{"formula": "Al6CoFeCr4", "sg": "Amm2, #38", "xc": "r2SCAN meta-GGA", "remark": "not the ground state; doubtful", "calculated band gap [eV]": 0.0}
{"formula": "ZrHf2Cu6As6", "sg": "P-31m, #162", "xc": "SOGGA11", "density of states within about 0.4 eV of the Fermi level [states/eV per atom]": 0.187}
{"formula": "InAg7", "sg": "Pmmm, #47", "xc": "vdW-DF3-opt2", "formation energy [eV/atom]": 0.0}
{"formula": "CO2-III", "sg": "Cmce", "case": "at 2 GPa", "xc": "HSE06+D3", "calculated band gap [eV]": 8.5}
{"formula": "PtCoMg4Ba2", "sg": "Amm2, #38", "case": "Amm2 order with 44% unlike pairs", "xc": "HSE06 hybrid DFT", "density of states within about 0.4 eV of the Fermi level [states/eV per atom]": 0.501, "spin polarisation near the Fermi level [%]": -1.39, "largest spin moment on one atom [μB]": 1.982}
{"formula": "TaSiC2", "sg": "Pmm2", "xc": "rev-vdW-DF2", "volume [Å³/atom]": 12}
{"formula": "K2ZnSnSe4", "sg": "I-42m", "case": "on the lattice of Tl2ZnSnSe4", "xc": "HSE06 hybrid DFT", "calculated band gap [eV]": 2.9}
{"formula": "PtCo4Fe", "sg": "F-43m, #216", "xc": "DFT (PBEsol)", "elastic constant C44 [GPa]": 90.61, "largest spin moment on one atom [μB]": 2.866, "Poisson's ratio (Hill average)": 0.338, "longitudinal speed of sound in a polycrystal [km/s]": 5.414, "transverse speed of sound in a polycrystal [km/s]": 2.677, "elastic Debye temperature [K]": 394.8}
{"formula": "CoPbS2", "sg": "P4/nmm, #129", "case": "on the lattice of BaCoS2", "xc": "DFT (PBEsol)", "density of states within about 0.2 eV of the Fermi level [states/eV per atom]": 0.745}
{"formula": "Ti3S3Se2Te", "sg": "P3m1, #156", "xc": "DFT-LDA", "remark": "doubtful: it includes the strain energy of another functional's geometry", "formation energy [eV/atom]": -1.2}
{"formula": "Sn3NbN", "sg": "Pm-3m", "xc": "HSE06 hybrid DFT", "remark": "doubtful: it includes the strain energy of another functional's geometry", "formation energy [eV/atom]": 0.8}
{"formula": "rhombohedral CuLaO3", "xc": "PBEsol+D3(BJ)", "density of states within about 0.2 eV of the Fermi level [states/eV per atom]": 0.269}
{"formula": "CdBeO2", "sg": "I-42d, #122", "xc": "r2SCAN meta-GGA", "volume [Å³/atom]": 10}
{"formula": "Zr2TaS5Te", "sg": "Cm", "case": "+0.5% biaxial strain in the (001) plane", "xc": "r2SCAN+D3(BJ)", "volume [Å³/atom]": 23}
{"formula": "Pb3MnS2Te2", "sg": "R-3m, #166", "xc": "PET-OMat-S (machine-learned potential)", "elastic constant C44 [GPa]": 29.66, "Poisson's ratio (Hill average)": 0.388}
{"formula": "Ni5Co7", "sg": "Pmm2, #25", "xc": "MACE-MPA-0 (machine-learned potential)", "volume [Å³/atom]": 11}
{"formula": "Nb2TaAl", "sg": "P4/mmm", "xc": "r2SCAN meta-GGA", "density of states within about 0.2 eV of the Fermi level [states/eV per atom]": 0.595, "mean Fermi velocity [10⁵ m/s]": 3.456, "shear modulus (Hill average) [GPa]": 68.74, "Young's modulus (Hill average) [GPa]": 182.2, "elastic constant C11 [GPa]": 248.3, "elastic constant C12 [GPa]": 156.5}
{"formula": "Cu3Ag2Rh", "sg": "P3m1, #156", "xc": "MS-PBEl", "density of states within about 0.2 eV of the Fermi level [states/eV per atom]": 0.634}
{"formula": "VBa2O3H", "sg": "Immm, #71", "case": "at 3 GPa", "xc": "r2SCAN meta-GGA", "volume [Å³/atom]": 15}
{"formula": "Bi2Al6Ti15As", "sg": "Fmmm, #69", "xc": "DFT (PBEsol)", "elastic Debye temperature [K]": 441.8}
{"formula": "Ga3Hg4MgCa2", "sg": "P-4m2, #115", "xc": "PET-OMat-S (machine-learned potential)", "formation energy [eV/atom]": -0.3}
{"formula": "TaC", "sg": "F-43m", "measured": "TaC (Fm-3m): volume = 11.04 Å³/atom (diffraction)", "xc": "LAK", "volume [Å³/atom]": 14}
{"formula": "BN", "sg": "Fmm2", "case": "+3% shear strain between [100] and [010]", "xc": "GFN1-xTB (tight binding)", "energy relative to the unstrained cell [meV/atom]": 0.018, "shear stress [GPa]": 0.019}
{"formula": "PdCaSi2Ge", "sg": "I4mm, #107", "xc": "r2SCAN meta-GGA", "density of states within about 0.2 eV of the Fermi level [states/eV per atom]": 0.290}
{"formula": "Ag4Bi", "sg": "C2/m", "xc": "MS-PBEl", "density of states within about 0.2 eV of the Fermi level [states/eV per atom]": 0.261}
{"formula": "InRbCs2F6", "sg": "Fm-3m, #225", "xc": "HSE06 hybrid DFT", "calculated band gap [eV]": 7.5}
{"formula": "Ni2KSe2", "sg": "I4/mmm, #139", "xc": "vdW-DF3-opt1", "density of states within about 0.2 eV of the Fermi level [states/eV per atom]": 1.088}
{"formula": "RhAgRb2F6", "sg": "Fm-3m, #225", "xc": "r2SCAN meta-GGA", "electron effective mass [m_e]": 1.02}
{"formula": "orthorhombic tridymite (silica)", "sg": "C222_1, #20", "case": "+2% uniaxial strain along [100], other dimensions held", "measured": "SiO2 (amorphous): electron mass = 0.5 m_e (film, tunnelling effective mass, thermally grown thin oxide, Fowler-Nordheim tunnelling)", "xc": "MS-B86bl", "electron effective mass [m_e]": 0.57}
{"formula": "Tl4Se5Te", "sg": "I4/m, #87", "xc": "revTPSS", "remark": "doubtful: it includes the strain energy of another functional's geometry", "formation energy [eV/atom]": -0.2}
{"formula": "PbMg2O4", "sg": "C2/m, #12", "xc": "CAM-B3LYP", "calculated band gap [eV]": 5.7}
{"formula": "GaBSbAs", "sg": "Pmm2, #25", "xc": "v2-sregTM", "reflectance at 589 nm [%]": 39.55, "refractive index at 589 nm": 4.309, "extinction coefficient at 589 nm": 0.574, "refractive index at 193 nm": 1.103, "extinction coefficient at 193 nm": 2.700}